## Cu5Mn(001) [P2/m], thickness t = 6.3 Å
GGA-PBE results
mean nearest-neighbor separation: 2.576 Å
geometric slab thickness excluding atomic radii: 4.231 Å
minimum atomic pair distance r_min: 2.568 Å

## Mg3ZnO4 [R-3m]
GGA-PBEsol results
unit-cell edge length a: 2.992 Å
lattice parameter c: 29.23 Å

## GeN4Si2 [Pm], point defect Al_{Ge} (site 2 of 2), 1 out of 4
GGA-PBEsol results
energy of substitution: -0.9 eV

## zinc-blende GaSb [F-43m]
rSCAN results
remark: doubtful: so small a gap may close between the k-points
calculated bandgap energy: 0.1 eV
expt.: band gap 0.72 eV (cubic, 300 K)

## MoTeSe [C2/m]
PET-MAD-S 1.6+D3(BJ) (machine-learned potential) results
lowest zone-centre optic mode frequency (negative when imaginary): 19.73 1/cm

## ScAlN2 [P3m1], (11-20) surface, 8.3 Å film
DFT-LDA results
remark: doubtful: it includes the strain energy of another functional's geometry
specific surface energy: 1.7 J/m^2

## TiPtCuAl3 [Amm2]
GGA-PBEsol results
calculated bandgap energy: 0.0 eV

## InLiO(110) [P4/mmm], thickness t = 8.6 Å
MACE-MPA-0 (machine-learned potential) results
specific surface energy: 0.6 J/m^2

## PtS3TeW [P3m1]
GGA-PBE results
density of states within about 0.4 eV of the Fermi energy: 0.450 states/eV per atom

## RuCoAl2 [P21]
DFT-LDA results
E_f: -0.5 eV atom⁻¹

## ordered Hf0.5Zr0.25Ti0.25S2, 2D sheet
GGA-PBEsol results
E_f: -1.5 eV atom⁻¹

## CoMnP [Pnma]
GGA-PBE results
calculated bandgap energy: 0.0 eV

## wurtzite SeZn(10-10) [P6_3mc], thickness t = 14.0 Å
GGA-PBE results
electron affinity χ: 4.1 eV
expt.: SeZn (F-43m): electron affinity 4.09 eV (approximate value)

## ordered Ga0.5Al1.5O3 [R3], point defect Sn_{Ga}, 1 out of 4
GGA-PBE results
energy of substitution: 3.4 eV

## MoNiTiW [F-43m]
SevenNet-0 (machine-learned potential) results
E_f: -0.2 eV atom⁻¹

## CTaTi [R3m]
GGA-PBEsol results
incompressibility: 199 GPa

## InGa2Al3P6 [P31m]
PBE+D3(BJ) results
remark: doubtful: it includes the strain energy of another functional's geometry
E_mix (ref. GaAlP2 and InAlP2, both P3m1): -5.635 meV/atom

## ordered BiSbTe2.5Se0.5 [P1], neutral point defect V_{Bi} (next to 2 Se and 4 Te), relative to the pure elements, supercell of 30 atoms
PBE+D4 results
remark: doubtful: it includes the strain energy of another functional's geometry
formation energy E_f: 2.4 eV

## WSnS2Se2 [P3m1], Mo substituting for W, 1 in 4
PBE+D3(BJ) results
unit-cell edge length a: 3.425 Å
lattice parameter c: 12.31 Å
average of the 6 shortest interatomic distances from the doping site: 2.524 Å
relative change in volume per atom: -0.094 %

## GaAlNP [R3m]
GGA-PBE results
unit-cell edge length a: 3.553 Å
lattice parameter c: 17.50 Å

## GaInO3(10-11) [R-3], thickness t = 8.6 Å
GGA-PBEsol results
ionization energy: 6.5 eV

## YScIn2N4 [R-3m], (11-20) surface, 6.7 Å film
DFT-LDA results
ionization energy: 4.4 eV

## CoMo2W [C2/m]
GGA-PBE results
remark: doubtful: it includes the strain energy of another functional's geometry
E_mix (ref. WMo3 and WCo3, both P2/m): 158.7 meV/atom

## NiSi, (001) film, about 11 Å thick, with Pd for the outermost Ni
r²SCAN results
density of states within about 0.2 eV of the Fermi energy: 0.297 states/eV per atom

## RuY3(010) [Pnma], thickness t = 9.1 Å
r²SCAN results
calculated bandgap energy: 0.0 eV

## eitelite C2MgNa2O6, point defect Hg_{Na}, 1 out of 8
GGA-PBEsol results
net μ_spin per cell: 0.999 μB
max. atomic spin moment ms: 0.380 μB

## Ag2BaSe4Ti(001) [I222], thickness t = 4.2 Å
GGA-PBEsol results
specific surface energy: 0.3 J/m^2

## ordered Sn0.5Si0.5O2(010) [Cmmm], thickness t = 12.8 Å
PW91 results
remark: doubtful: it includes the strain energy of another functional's geometry
specific surface energy: 1.0 J/m^2

## P-AuBr, -1.6% biaxial strain in the (001) plane
PBE+D3(BJ) results
unit-cell edge length a: 4.138 Å
lattice parameter c: 12.60 Å
expt.: unstrained AuBr (P42/ncm): a = 4.296, c = 12.146 Å (diffraction)

## MoS3 [P4/ncc]
r²SCAN+D3(BJ) results
average volume per atom: 24 A^3/atom

## Ti2BC, (100) film, about 9 Å thick (on the ordered crystal's own axes), with Hf for the outermost Ti
GGA-PBE results
density of states within about 0.2 eV of the Fermi energy: 0.398 states/eV per atom

## bcc Fe(001) [Im-3m], thickness t = 7.1 Å
GGA-PBEsol results
density of states within about 0.2 eV of the Fermi energy: 1.030 states/eV per atom
spin polarization near the Fermi level: -52.26 %
max. atomic spin moment ms: 3.112 μB